When Cd2HgTe3 (space group #44) is calculated with HSE12, the calculated E_g is 1.21 eV.

We ran HSEsol+SOC on the (010) surface of Sc3Ta2NbC6 (space group C2/m) (9.5 Å film) and found that its work function φ is 3.69 eV.

Experiment gives Rh2Sn (Pnma) a volume of 15.94 Å³/atom (diffraction). We ran PET-MAD-S 1.6 (machine-learned potential) on Rh2Sn (space group #62) and found that its average volume per atom is 15.7 Å³ per atom.

When a (110) film of CuGeP2 (about 8 Å thick (on the ordered crystal's own axes), with As for the outermost P) is calculated with HISS (remark: doubtful), the electron affinity χ is 5.06 eV.

When an ultrathin sheet of Ta2NbMo2S10 (space group #8) (1L nanosheet) is calculated with MACE-MPA-0 (machine-learned potential) (remark: doubtful: it includes the strain energy of another functional's geometry), the formation energy per atom is -0.98 eV atom⁻¹.

When Ir_Cu in hexagonal delafossite ScCuO2 (substitution level 1/8) is calculated with GGA-PBEsol (remark: doubtful: differences from other cells or methods may come from unequal k-meshes, smearings or other settings), the largest local spin magnetic moment μ_spin is 1.017 μ_B.

We ran rev-vdW-DF2 on a Hf2NbCN2(110) slab (space group #107) (11.2 Å thick film) and found that its calculated E_g is 0.00 eV.

We ran GGA-PBEsol on neutral Zn_i in Zn3GeSb4 (space group #121) (32-atom supercell, referenced to the pure elements) and found that its E_form is -0.19 eV.